Q: What does MS2 give for half-Heusler YNiSb?
A: The enthalpy of formation is -0.90 eV atom⁻¹.

Task: estimate the SCAN result for Ba4Ga4SnSe12 (P-421c).
Answer: enthalpy of formation -1.33 eV atom⁻¹

Task: estimate the SCAN result for Cr2GaC (P63/mmc).
Answer: enthalpy of formation -0.08 eV atom⁻¹

Q: What does r2SCAN give for PrB6 (Pm-3m)?
A: The enthalpy of formation is -0.56 eV atom⁻¹.

Task: estimate the HSE06 result for CaC2 (I4/mmm).
Answer: enthalpy of formation -0.01 eV atom⁻¹
In the lab, it shows a formation enthalpy of -62.7 kJ/mol (298 K).

Task: estimate the HSE06, corrected for spin-orbit coupling result for RhSb3 (Im-3).
Answer: enthalpy of formation -0.56 eV atom⁻¹
In the lab, RhSb3 (Im-3) shows a formation enthalpy of -140 kJ/mol (give or take 0.022, by direct synthesis calorimetry).

Q: What does r2SCAN+rVV10 give for C15 TaCo2 (Fd-3m)?
A: The enthalpy of formation is -0.11 eV atom⁻¹.

Task: estimate the revPBE result for haydeeite (Cu3Mg(OH)6Cl2).
Answer: enthalpy of formation -0.93 eV atom⁻¹

Task: estimate the r2SCAN result for L12 ScAl3.
Answer: enthalpy of formation -0.48 eV atom⁻¹
Measurements on it find a formation enthalpy of -174 kJ/mol, or -0.451 eV/atom (L12 ordered cubic, 300 K).

Task: estimate the LDA result for CeWO4Cl (Pc).
Answer: enthalpy of formation -2.83 eV atom⁻¹

Task: estimate the revPBE result for Ca2InNbO6 (P21/c).
Answer: enthalpy of formation -2.45 eV atom⁻¹

Q: What does BEEF-vdW, with its ensemble's spread give for orthorhombic BaI2?
A: The enthalpy of formation is -1.88 eV atom⁻¹.
When it is measured, the formation enthalpy is -605 kJ/mol (PbCl2 type).

Q: What does r2SCAN+D3 give for ErPdSb (F-43m)?
A: The enthalpy of formation is -1.25 eV atom⁻¹.

Task: estimate the r2SCANh result for ferberite (FeWO4).
Answer: enthalpy of formation -2.10 eV atom⁻¹
Experimentally, it has a formation enthalpy of -1155 kJ/mol (298 K).

Q: What does r2SCANh give for alpha-Na2IrO3?
A: The enthalpy of formation is -1.36 eV atom⁻¹.

Q: What does SCAN give for Sc5Pb3 (P63/mcm)?
A: The enthalpy of formation is -0.69 eV atom⁻¹.
Measurements on it find a formation enthalpy of -490 kJ/mol (give or take 0.03, by direct synthesis calorimetry).

Q: What does PBE0 give for YAP (YAlO3)?
A: The enthalpy of formation is -3.49 eV atom⁻¹.
As measured, YAlO3 (Pnma) has a formation enthalpy of -1813.4 kJ/mol (perovskite, 298 K).

Q: What does r2SCAN+rVV10 give for K2Sn2S5 (C2/c)?
A: The enthalpy of formation is -0.93 eV atom⁻¹.

Q: What does rev-vdW-DF2 give for scheelite-type PbWO4 (I41/a)?
A: The enthalpy of formation is -2.05 eV atom⁻¹.
Measurements on it find a formation enthalpy of -1121 kJ/mol (298 K).

Task: estimate the r2SCAN0 result for zinc-blende BP.
Answer: enthalpy of formation -0.52 eV atom⁻¹
Experiment gives it a formation enthalpy of -115 kJ/mol, or -0.598 eV per atom (give or take 0.024, from β-rhombohedral boron and white phosphorus, at 298 K, by fluorine combustion calorimetry).

Q: What does MS2 give for defect chalcopyrite CdGa2S4?
A: The enthalpy of formation is -0.73 eV atom⁻¹.

Q: What does LAK give for Li2In2SiSe6 (Cc)?
A: The enthalpy of formation is -0.91 eV atom⁻¹.

Task: estimate the PBE0 result for α-WSi2.
Answer: enthalpy of formation -0.38 eV atom⁻¹
As measured, it has a formation enthalpy of -91.8 kJ/mol, or -0.317 eV/atom.

Task: estimate the MS2 result for orthorhombic GeSe.
Answer: enthalpy of formation -0.17 eV atom⁻¹
Experimentally, GeSe (Pnma) has a formation enthalpy of -50.3 kJ/mol (298.15 K).